r2SCANh gives BaSO4 (Pnma) an E_f of -2.48 eV per atom. In the lab, it shows a formation enthalpy of -1473.2 kJ/mol (298 K).
vdW-DF2 predicts that CdCl2-type CoCl2 (R-3m) has an E_f of -0.90 eV per atom. As measured, it has a formation enthalpy of -77.8 kcal/mol (298 K).
revPBE+D3 gives rhombohedral Na3Li(SO4)2·6H2O (R3c, no. 161) an E_f of -1.37 eV per atom.
DFT (r2SCAN) gives orthorhombic Na2SiO3 (Cmc21, no. 36) an E_f of -2.56 eV per atom. In the lab, it shows a formation enthalpy of -1528 kJ/mol (298.16 K, crystalline).
r2SCAN0 predicts that MgTa2O6 (P42/mnm) has an E_f of -3.18 eV per atom.
DFT (PBEsol) predicts that hexagonal Na3Sb has an E_f of -0.43 eV per atom. In the lab, it shows a formation enthalpy of -200 kJ/mol, or -0.53 eV/atom (298 K, thermochemical tables).
RPBE gives AlO(OH) (Pmn21) an E_f of -2.06 eV per atom. When AlO(OH) (boehmite, Cmcm) is measured, the formation enthalpy is -1000 kJ/mol (298 K).
PBE0 gives filled skutterudite LaOs4Sb12 an E_f of -0.33 eV per atom.
LAK gives C15 ZrCo2 an E_f of -0.12 eV per atom. As measured, it has a formation enthalpy of -107 kJ/mol (298 K, direct synthesis calorimetry).
LAK gives monoclinic ZrO2 (P21/c) an E_f of -3.76 eV per atom. Experimentally, ZrO2 (P21/c) has a formation enthalpy of -1101 kJ/mol (at 298.15 K).
PBE+D3 gives scheelite-type PbWO4 (I41/a) (remark: D3 may have made this false) an E_f of -1.96 eV per atom. Experimentally, it has a formation enthalpy of -1122 kJ/mol (298 K).
DFT (r2SCAN) gives TlCr5Se8 (C2/m) an E_f of -0.83 eV per atom.
HSE06+D3 gives defect chalcopyrite ZnGa2Se4 (I-4, no. 82) an E_f of -0.77 eV per atom.
rVV10 gives orthorhombic Cs2ZnGe3Se8 (P212121, no. 19) an E_f of -0.63 eV per atom.
r2SCAN+rVV10 predicts that β-MgMoO4 has an E_f of -2.51 eV per atom. When it is measured, the formation enthalpy is -335.5 kcal/mol (298 K).
DFT-LDA predicts that Ag2Nb(S2)(P2S6) (Pnma) (remark: it relaxed far from the starting structure) has an E_f of -0.43 eV per atom.